TASK predicts that Cl4LiSc [P2/m] (remark: doubtful) has a CBM effective mass of 1.90 m₀. DFT-r2SCAN predicts that zirconium monosilicide [Cmcm] has a mean atomic volume of 21 Å^3/atom. As measured, it has a volume of 17.49 Å³/atom (diffraction).